DFT-PBEsol gives the (110) surface of Co2PdNi2 in I4/mmm (5.4 Å film) a density of states within about 0.2 eV of the Fermi energy of 1.506 states/eV per atom, a spin polarization around the Fermi energy of -75.50 % and a maximum atom-resolved spin moment of 2.002 Bohr magnetons.
DFT-PBEsol gives SrMnSb2 in P4/nmm (remark: not the ground state) a density of states within about 0.2 eV of the Fermi energy of 0.700 states/eV per atom, a spin polarization around the Fermi energy of -7.93 % and a maximum atom-resolved spin moment of 3.406 Bohr magnetons. Experiment gives SrMnSb2 (orthorhombic Pnma) an ordered moment of 3.8 μB (for Mn, neutron diffraction).
DFT (r2SCAN) gives Lu_In in Pd3In in Pm-3m (1-in-8 replacement) a substitutional energy of -1.87 eV.
DFT-PBEsol gives WMo2Al8 in C2/m a calculated energy band gap of 0.00 eV.
DFT-PBEsol predicts that a (101)-oriented SrFe2P2 surface in I4/mmm (slab thickness = 10.7 Å) has a density of states within about 0.2 eV of the Fermi energy of 0.714 states/eV per atom, a spin polarization around the Fermi energy of -38.03 % and a maximum atom-resolved spin moment of 1.595 Bohr magnetons.
hybrid DFT (HSE06) gives Al_In^{0} (site 2 of 3) in In3Al5N6P2 in P3m1 (64 atoms per supercell) a density of states within about 0.4 eV of the Fermi energy of 0.042 states/eV per atom.
r2SCAN+SOC gives HfZr3Nb in P-1 a density of states within about 0.2 eV of the Fermi energy of 1.170 states/eV per atom.
DFT (LDA) predicts that SrAl in P63/mmc has a calculated energy band gap of 0.00 eV.
r2SCAN+rVV10 predicts that a sheet of WTe2 in P-6m2 (3 layers) (remark: doubtful) has an ionization energy of 4.89 eV.
DFT-PBEsol predicts that a (101)-oriented Ca5Pd4Ag surface in P4/mmm (slab thickness = 10.3 Å) has a density of states within about 0.2 eV of the Fermi energy of 0.506 states/eV per atom.
hybrid DFT (HSE06) gives HgZnSe2 in I-42d a calculated widest gap in the density of states around EF of 0.955 eV and a calculated HOMO-LUMO gap of 0.955 eV.
r2SCAN+rVV10 predicts that In_Si in Zr2Si2TeSe in P4mm (1-in-8 replacement) has a density of states within about 0.4 eV of the Fermi energy of 0.236 states/eV per atom.
BEEF-vdW predicts that Be_Sn in 2H-tin disulfide in P-3m1 (1-in-9 replacement) (remark: doubtful: the cells may be in different spin or electronic states, so their differences needn't come from the stated change) has a calculated widest gap in the density of states around EF of 1.211 eV. In experiments on SnS2 (P-3m1), the band gap is 2.1 eV (n-type).
DFT-PBEsol gives Te substituting for V in MgV2O4 in I41/amd (1 in 8) a density of states within about 0.4 eV of the Fermi energy of 0.539 states/eV per atom, a spin polarization around the Fermi energy of -2.80 %, a net magnetic moment of the simulation cell (spin only) of 1.29 Bohr magnetons and a maximum atom-resolved spin moment of 1.782 Bohr magnetons.
DFT (r2SCAN) predicts that Ag4ZnIn2 in C2/m has an enthalpy of formation of 0.01 eV/atom.
MACE-MPA-0 (machine-learned potential) gives the (100) surface of YMnSiN in P4/nmm (5.4 Å film) a specific surface energy of 1.80 J/m2.
PET-OMat-S (machine-learned potential) predicts that Mn substituting for Ni in PdNiGe in P4/nmm (1 in 8) has a substitutional energy of 0.87 eV.
DFT-PBEsol predicts that TiNiAg in I4mm has a calculated energy band gap of 0.00 eV.
hybrid DFT (HSE06) gives a (110)-oriented Fe5Co3PdNi surface in P4mm (slab thickness = 3.8 Å) a density of states within about 0.2 eV of the Fermi energy of 0.294 states/eV per atom, a spin polarization around the Fermi energy of -28.56 % and a maximum atom-resolved spin moment of 3.347 Bohr magnetons.
DFT-PBEsol predicts that a slab cut parallel to the (100) plane of MoFePtNi (thickness ≈ 7 Å) has a cell parameter a of 3.618 Å, a b lattice parameter of 7.819 Å, an average distance from each atom to its closest neighbor of 2.471 Å and a thickness d from the bottommost to the topmost atom of 5.413 Å.
DFT (r2SCAN) gives Mg2Hf2SbAs in Cmcm a density of states within about 0.4 eV of the Fermi energy of 0.403 states/eV per atom, a VRH shear modulus G of 44.14 GPa, a Young's modulus E in the Hill approximation of 111.8 GPa, an energy of mixing ΔE_mix (reference states: MgHfSb and MgHfAs, both in space group I4/mmm) of 20.56 meV/atom, a ν_VRH of 0.267 and a longitudinal wave speed cL in a polycrystal of 4.236 km/s.
PET-OMat-S (machine-learned potential) gives Ta substituting for Mo (next to 2 Mo, 8 Pt and 2 W) in WMoPt2 in Pm (1 in 8) a substitutional energy of -0.64 eV.
DFT (LDA) gives V_P^{0} (site 3 of 5) in InAl5P5Sb in Cm (36 atoms per supercell, pure elements as reference) (remark: doubtful: it includes the strain energy of another functional's geometry) a defect formation enthalpy ΔHf of 4.08 eV.
DFT-PBEsol gives H_i^{0} in ZrInSb2 in Amm2 (24 atoms per supercell, pure elements as reference) a defect formation enthalpy ΔHf of 0.56 eV.